[the RPA on the volume (on PBEsol's orbitals)] NaBaGeTaO6 (F-43m): RPA equilibrium volume = 11.93 Å³/atom
[the RPA on the volume (on r2SCAN's orbitals)] orthorhombic SrTh2H6 (Immm): RPA equilibrium volume = 13.92 Å³/atom
[the RPA on the volume (on r2SCAN's orbitals)] Ca7Ni13 (P-6m2): RPA equilibrium volume = 16.32 Å³/atom
[the RPA on the volume (on r2SCAN's orbitals)] monoclinic LiSbBr4 (P2/m): RPA equilibrium volume = 28.38 Å³/atom
[the RPA on the volume (on r2SCAN's orbitals)] tetragonal AgBI4 (I-4): RPA equilibrium volume = 35.12 Å³/atom
[the RPA on the volume (on r2SCAN's orbitals)] hexagonal dilithium oxide (P-62m): RPA equilibrium volume = 7.47 Å³/atom; vs measured: Li2O (Fm-3m): volume 8.18 Å³/atom (diffraction)
[the RPA on the volume (on r2SCAN's orbitals)] Mg2Cd3S5 (Imm2): RPA equilibrium volume = 23.89 Å³/atom
[the RPA on the volume (on r2SCAN's orbitals)] monoclinic Cs2PtI4Cl2 (C2/m): RPA equilibrium volume = 38.02 Å³/atom
[the RPA on the volume (on r2SCAN's orbitals)] berlinite (AlPO4) (P3221): RPA equilibrium volume = 12.90 Å³/atom; vs measured: volume 12.86 Å³/atom (diffraction)
[the RPA on the volume (on r2SCAN's orbitals)] MgB12H9 (C2/m): RPA equilibrium volume = 9.06 Å³/atom
[the RPA on the volume (on r2SCAN's orbitals)] LiNbCo2B8 (Amm2): RPA equilibrium volume = 8.27 Å³/atom
[the RPA on the volume (on r2SCAN's orbitals)] trigonal thorium(IV) carbide (P-3m1): RPA equilibrium volume = 19.09 Å³/atom; vs measured: ThC (Fm-3m): volume 24.46 Å³/atom (diffraction)
[the RPA on the volume (on r2SCAN's orbitals)] tetragonal Cs2SnI4Cl2 (I4/mmm): RPA equilibrium volume = 39.60 Å³/atom
[the RPA on the volume (on r2SCAN's orbitals)] tetragonal Fr5InTe4 (P-42m): RPA equilibrium volume = 57.81 Å³/atom
[the RPA on the volume (on r2SCAN's orbitals)] Ag2S (Cmcm): RPA equilibrium volume = 19.84 Å³/atom; vs measured: Ag2S (P21/c): volume 18.93 Å³/atom (diffraction)
[the RPA on the volume (on r2SCAN's orbitals)] tetragonal Na2SrSnSe4 (I-42m): RPA equilibrium volume = 28.56 Å³/atom
[the RPA on the volume (on r2SCAN's orbitals)] Co2MnO5(OH) (Pmn21): RPA equilibrium volume = 8.20 Å³/atom
[the RPA on the volume (on r2SCAN's orbitals)] monoclinic FeCo4Ga (C2/m): RPA equilibrium volume = 11.61 Å³/atom
[the RPA on the volume (on r2SCAN's orbitals)] RbLiAg2Cl4 (I222): RPA equilibrium volume = 24.76 Å³/atom
[the RPA on the volume (on r2SCAN's orbitals)] trigonal Sr3Ni2H9 (P-3m1): RPA equilibrium volume = 10.66 Å³/atom
[the RPA on the volume (on r2SCAN's orbitals)] hexagonal Ru2Be17 (P-6m2): RPA equilibrium volume = 8.58 Å³/atom
[the RPA on the volume (on r2SCAN's orbitals)] orthorhombic ReRuIr2 (Cmcm): RPA equilibrium volume = 14.10 Å³/atom
[the RPA on the volume (on r2SCAN's orbitals)] orthorhombic Th3IrH4O4 (Amm2): RPA equilibrium volume = 11.99 Å³/atom
[the RPA on the volume (on r2SCAN's orbitals)] hexagonal ZnWN2 (P63mc): RPA equilibrium volume = 10.56 Å³/atom
[the RPA on the volume (on r2SCAN's orbitals)] vacancy-ordered double perovskite cesium chlorostannate (Fm-3m): RPA equilibrium volume = 30.26 Å³/atom; vs measured: volume 30.78 Å³/atom (diffraction)
[the RPA on the volume (on r2SCAN's orbitals)] triclinic LiCrHP2O7 (P-1): RPA equilibrium volume = 10.89 Å³/atom
[the RPA on the volume (on r2SCAN's orbitals)] Th3TlC (Pm-3m): RPA equilibrium volume = 26.71 Å³/atom
[the RPA on the volume (on r2SCAN's orbitals)] hexagonal Rb3AgO (P63/mmc): RPA equilibrium volume = 35.33 Å³/atom
[the RPA on the volume (on r2SCAN's orbitals)] triclinic K2Nb3SbO11 (P1): RPA equilibrium volume = 12.45 Å³/atom
[the RPA on the volume (on r2SCAN's orbitals)] orthorhombic La3GaO6 (Cmc21): RPA equilibrium volume = 15.76 Å³/atom
[the RPA on the volume (on r2SCAN's orbitals)] triclinic Li3WO4(OH) (P-1): RPA equilibrium volume = 9.03 Å³/atom
[the RPA on the volume (on r2SCAN's orbitals)] tetragonal Th6Ir2O8H9 (P4/m): RPA equilibrium volume = 11.62 Å³/atom